Simulation summary

| formula | symmetry | system | theory | remark | result | experiment |
|---|---|---|---|---|---|---|
| Bi2Te2Se | R-3m | sheet, 2 layers | DFT (LDA) | - | EA 4.9 eV | - |
| Zn4GeSiO8 | No. 82 | neutral oxygen self-interstitial, 42 atoms/cell | DFT-r2SCAN | - | calculated largest eigenvalue gap in the neighborhood of the Fermi level 2.600 eV; calculated energy gap between occupied and unoccupied states 2.600 eV | - |
| antiferrodistortive strontium titanate | - | - | DFT-PBE | - | unit-cell edge length a 5.555 Å; c-axis lattice parameter 7.893 Å | a = 5.511, c = 7.796 Å (diffraction) |
| molybdenum rhenium sulfide (Mo3ReS8) | No. 25 | arsenic-on-sulfur substitution (site 3 of 4), 3.12% As doping | r2SCAN+D3(BJ) | doubtful: the average over energy may be far from the value at the Fermi level itself, and can even change the other way | electronic density of states near the Fermi level (within about 0.4 eV) 0.226 states/eV per atom | - |
| Mg2SnGe5O8 | No. 6 | - | SevenNet-l3i5 (machine-learned potential) | - | formation energy from the elements -1.4 eV/atom | - |
| NiIn4 intermetallic | No. 68 | - | DFT-PBEsol | - | lowest optical phonon frequency at Γ (imaginary shown as negative) 28.79 1/cm | - |
| Mn2ZnAl intermetallic | No. 123 | - | DFT-PBE | - | electronic density of states near the Fermi level (within about 0.2 eV) 0.676 states/eV per atom; average vF 3.759 10⁵ m/s; spin polarization near the Fermi level -46.59 %; highest spin moment of any atom 2.522 μ_B | - |
| Au3CuSn4 | C2/m | (100) surface, 16.5 Å film | DFT-PBE | - | surface energy γ 0.8 J/m2 | - |
| Zr2S3Se | No. 156 | neutral sulfur vacancy (site 2 of 3), 24 atoms/cell | PBE+D3(BJ) | doubtful: the moment doesn't fit the electron count, so bands are partly filled on this k-mesh | total spin magnetic moment of the cell 1.75 μ_B; highest spin moment of any atom 0.210 μ_B | - |
| (001)-oriented MnP-type nickel monosilicide surface | - | thickness t = 11.3 Å | DFT (LDA) | - | surface energy γ 2.5 J/m2 | - |
| Hf3Ge3N8 | R3 | C substituting for N (next to 3 Ge), 1 in 16 | PET-OMat-S (machine-learned potential) | - | substitution energy E_sub 1.9 eV | - |
| (001)-oriented zirconium disilicide surface | No. 63 | thickness t = 3.7 Å | DFT (LDA) | doubtful: it includes the strain energy of another functional's geometry | surface energy γ 1.8 J/m2 | - |
| ZnIn2TeSe3 | No. 8 | - | PET-OMat-S (machine-learned potential) | - | transverse elastic wave velocity in the polycrystal 1.766 km/s; ΘD (elastic) 187.4 K | - |
| HfTi2SnO8 | Imm2 | - | DFT-PBE | - | electron effective mass m* 0.77 m_e | - |
| (010)-oriented Ga4PAs2Sb surface | No. 8 | thickness t = 6.2 Å | DFT-PBE | - | valence band maximum below the vacuum level 5.0 eV | - |
| scandium niobium cobalt antimonide (ScNbCo2Sb2) | No. 160 | - | PET-OMat-S (machine-learned potential) | - | cell volume per atom 18 Å³ per atom | - |